Computed values

Q: What does PBE give for KNaGeAs₂ (No. 46)?
A: The volume is 29.2 Å3/atom.

Q: What does PET-OMAD-S (machine-learned potential) give for cubic SrTiO₃ (No. 221) (+0.8% uniaxial strain along [111])?
A: The volume is 11.8 Å3/atom.
Measurements on unstrained SrTiO3 (Pm-3m) find a volume of 11.91 Å³/atom (diffraction).

Task: estimate the SevenNet-0 (machine-learned potential) result for Na₆BiSbO₈ (No. 3) (-3% biaxial strain in the (100) plane).
Answer: volume 12.7 Å3/atom

Task: estimate the SevenNet-0 (machine-learned potential) result for wurtzite ZnSe (P63mc).
Answer: volume 23.7 Å3/atom
In the lab, it shows a volume of 22.39 Å³/atom (diffraction).